First-principles data

With GAM, we obtain for MnFe2Co2 (P3m1) (remark: doubtful: it includes the strain energy of another functional's geometry) a formation energy of 0.46 eV/atom.
With DFT-r2SCAN, we obtain for TaWO4 (Cm) (remark: doubtful: it includes the strain energy of another functional's geometry) a formation energy of -2.26 eV/atom.
Calculations on ScAgHfSe4 (Imma) with vdW-DF-cx (remark: doubtful: it includes the strain energy of another functional's geometry) yield a formation energy of -1.18 eV/atom.
Calculations on In4Ga3BSb8 (P3m1) with DFT (LDA) yield a formation energy of 0.05 eV/atom.
With DFT-PBEsol, we obtain for Y4Co3NiSn2 (Cm) a formation energy of -0.49 eV/atom.
Calculations on TiV2Ta3Ge3 (Amm2) with rSCAN (remark: doubtful: it includes the strain energy of another functional's geometry) yield a formation energy of -0.44 eV/atom.
With r2SCAN+D4, we obtain for Cs3Rb2AuBi2 (R-3m) a formation energy of -0.53 eV/atom.
With DFT-HSE06, we obtain for IrCo4Ni3 (P3m1) (remark: doubtful: it includes the strain energy of another functional's geometry) a formation energy of -0.05 eV/atom.
With DFT-HSE06, we obtain for GeSi2O6 (C2/c) a formation energy of -2.50 eV/atom.
With MACE-MPA-0+D3(BJ) (machine-learned potential), we obtain for TiSnSe4 (P2/c) a formation energy of -0.73 eV/atom.
With GAM, we obtain for Y2Cu3Ga2 (C2/m) a formation energy of -0.32 eV/atom.
With DFT (LDA), we obtain for Ba2SnTe3 (C2/c) (remark: doubtful: it includes the strain energy of another functional's geometry) a formation energy of -1.22 eV/atom.
With vdW-DF3-opt1, we obtain for PdAu3Cu2In3 (P-62m) (remark: doubtful: it includes the strain energy of another functional's geometry) a formation energy of -0.14 eV/atom.
With PBEsol+D3(BJ), we obtain for LiAuHg4In2S8 (Pm) (remark: doubtful: it includes the strain energy of another functional's geometry) a formation energy of -0.50 eV/atom.
Calculations on Rb2IrO2F4 (C2/m) with DFT-HSE06 yield a formation energy of -1.82 eV/atom.
Calculations on Cu4AuSn (C2) with DFT (LDA) yield a formation energy of -0.01 eV/atom.
With MACE-MPA-0 (machine-learned potential), we obtain for BaGa2Al4 (Cmmm) a formation energy of -0.21 eV/atom.
Calculations on Ca2SnTe3 (P-3m1) with DFT-PBEsol yield a formation energy of -1.17 eV/atom.
With DFT-HSE06, we obtain for NiYb (Pnma) (remark: doubtful: it includes the strain energy of another functional's geometry) a formation energy of -0.05 eV/atom. As measured, it has a formation enthalpy of -56 kJ/mol (direct reaction calorimetry).
Calculations on Hf5Ru4Zn (P4/mmm) with DFT-PBEsol yield a formation energy of -0.65 eV/atom.
With PET-MAD-S 1.6 (machine-learned potential), we obtain for Ti2IrRh (Cmcm) a formation energy of -0.91 eV/atom.
Calculations on ZrTaAlC (P63mc) with AM05 yield a formation energy of -0.66 eV/atom.
With PET-OMat-S+D3(BJ) (machine-learned potential), we obtain for a sheet of Zr2TiS3Se3 (Cm) (1 layer) a formation energy of -1.30 eV/atom.
With DFT-PBEsol, we obtain for Ti4CrN4 (I4/m) a formation energy of -1.63 eV/atom.